Cd1 Pt4 Sc2 Zn1 (Cmmm) was studied in optB86b-vdW (remark: doubtful: it includes the strain energy of another functional's geometry), where its mixing enthalpy with respect to I4/mmm ScPt2Zn and I4/mmm ScPt2Cd equals 8.252 meV/atom.

Within PBEsol, orthorhombic LaTaO4 (+3% biaxial strain in the (100) plane, other dimensions held) (remark: without LO-TO splitting) is found to have a top zone-centre optical mode of 806 cm-1. Experiment gives unstrained LaTaO4 (P21/c) a highest zone-centre phonon of 832 cm⁻¹ (polycrystal, 97.5% dense, infrared reflectivity fit).

NaYO2 (P63/mmc) (+2% uniaxial strain along [11-20], other dimensions held) was studied in BLYP, where its theoretical smallest direct gap equals 3.820 eV.

Within HSE06, ordered Sn0.6Si0.3Ge0.1 (R3m) is found to have a theoretical bandgap of 0.16 eV.

Al1 Bi2 Ga2 Sb5 (R3m) (on the lattice of In2Ga2AlSb5) was studied in MVS, where its density of states N(E) averaged over approximately EF ± 0.2 eV equals 0.282 states/eV per atom.

Within PET-MAD-S 1.6 (machine-learned potential), Bi4 Hf1 Pt4 Ti2 (I-42m) is found to have an average volume per atom of 23.8 Å3/atom.

AlB2-type YB2 (P6/mmm) was studied in r²SCAN+D3(BJ)-ATM, where its theoretical bandgap equals 0.00 eV. Experiment gives it a band gap of 0 eV (metallic, no gap).

anatase TiO2 was studied in r2SCAN (remark: doubtful), where its orientation-averaged phonon thermal conductivity at 300 K equals 10.40 W/mK, its phonon thermal conductivity κph in the plane normal to c at 300 K equals 12.25 W/mK, its lattice thermal conductivity κL along c at 300 K equals 6.715 W/mK and its orientation-averaged phonon thermal conductivity at 300 K for isotopically pure material equals 10.44 W/mK. When TiO2 (I41/amd) is measured, the thermal conductivity is 13.9 W/(m K) (film, 345 nm, in the basal plane, 295 K, beam-offset time-domain thermoreflectance) and the thermal conductivity is 4.3 W/(m K) (film, 345 nm, along c, 295 K, time-domain thermoreflectance). When TiO2 (anatase, I41/amd) is measured, the thermal conductivity is 5.7 W/(m K) (300 nm polycrystalline sputtered film, through-thickness, electrical conductivity below 3 S/m, pulsed light heating thermoreflectance).